Computed values

Compound	Symmetry	experimental value	Functional	Average volume per atom [Å³ per atom]
CaFe$_{3}$O(PO$_{4}$)$_{3}$	P2$_{1}$/m	volume = 11.91 Å³/atom (293 K, diffraction)	r2SCAN+U	12.0